Crystal; Symmetry; System; Theory; Mean atomic volume [A^3/atom]; experiment
Sr6Ru2ZnO12; C2/m; P = 3 GPa; PET-OMat-S+D3(BJ) (machine-learned potential); 13.6; -
spinel Co3O4; -; P = 4.5 GPa; PBE; 9.3; Co3O4 (Fd-3m) at ambient pressure: volume 9.43 Å³/atom (301 K, diffraction)
V2Se5; I4/mmm; P = 3 GPa; PBEsol; 31.5; -
HfSnO4; Cmmm; ε_biax = -1% in the (001) plane; PET-OMat-S (machine-learned potential); 12.5; -